DFT results

We ran PBEsol+D3(BJ) on I substituting for Te in Na3TeF (space group Pm-3m) (1 in 8) and found that its calculated widest gap near the Fermi level is 2.187 eV and its calculated gap between filled and empty levels is 0.000 eV. We ran hybrid DFT (HSE06) on CuHg2InS4 (space group Pmn21) and found that its calculated widest gap near the Fermi level is 0.728 eV and its calculated gap between filled and empty levels is 0.728 eV. When Y substituting for Sr (Y_Sr) in strontium vanadium oxide (SrV2O5) (space group P21/m) (on 1 of 4 sublattice sites) is calculated with r2SCAN0, the calculated widest gap near the Fermi level is 2.564 eV and the calculated gap between filled and empty levels is 0.000 eV. When Ru substituting for Ti (RuTi) in beta-TiAl2O5 (space group Cmcm) (Ru doping level: 16.7%) is calculated with hybrid DFT (HSE06), the calculated widest gap near the Fermi level is 2.252 eV, the calculated gap between filled and empty levels is 2.252 eV and the net spin moment of the cell is 2 μB. When pinchite (Hg5O4Cl2) is calculated with hybrid DFT (HSE06), the calculated widest gap near the Fermi level is 1.447 eV and the calculated gap between filled and empty levels is 1.447 eV. We ran r2SCAN+D3(BJ) on B substituting for C (BC) in ZnBaCO3F2 (space group P63/m) (B doping level: 25%) and found that its calculated widest gap near the Fermi level is 5.415 eV and its calculated gap between filled and empty levels is 0.224 eV. When Ti substituting for Zr in Ruddlesden-Popper Ba2ZrO4 (space group I4/mmm) (1 in 5) is calculated with hybrid DFT (HSE06), the calculated widest gap near the Fermi level is 4.219 eV and the calculated gap between filled and empty levels is 4.219 eV. We ran rVV10 on a neutral Ga vacancy (site 2 of 5) in Ga5Al3As6Sb2 (space group Pm) (32-atom cell) and found that its calculated widest gap near the Fermi level is 0.285 eV and its calculated gap between filled and empty levels is 0.000 eV. When zirconium niobium oxide (ZrNb3O6) (space group R-3) is calculated with DD-RSH-CAM, the calculated widest gap near the Fermi level is 2.323 eV and the calculated gap between filled and empty levels is 2.323 eV. When ZnCdSSe (space group Pmm2) is calculated with DFT-PBEsol, the calculated widest gap near the Fermi level is 0.962 eV and the calculated gap between filled and empty levels is 0.962 eV. Experimentally, Cd0.5Zn0.5S0.5Se0.5 (wurtzite, P63mc) has a band gap of 2.45 eV (film, 300 K, optical transmission). We ran hybrid DFT (HSE06) on neutral antisite Sb on the In sublattice (SbIn) in Ga2InP2Sb (space group Cm) (calculated in a cell of 36 atoms) and found that its calculated widest gap near the Fermi level is 0.611 eV and its calculated gap between filled and empty levels is 0.611 eV. When LuSBr (space group Pmmn) is calculated with DFT-PBEsol, the calculated widest gap near the Fermi level is 2.576 eV and the calculated gap between filled and empty levels is 2.576 eV.